crystal, symmetry, system, theory, result, measured
LuPb2, I4/mmm, -, PET-OMAD-S (machine-learned potential), volume 26.9 Å³ per atom, volume = 30.03 Å³/atom (diffraction)
PoRa(110) surface, Fm-3m, 12.9 Å thick layer, HSE06, electron affinity 2.59 eV, -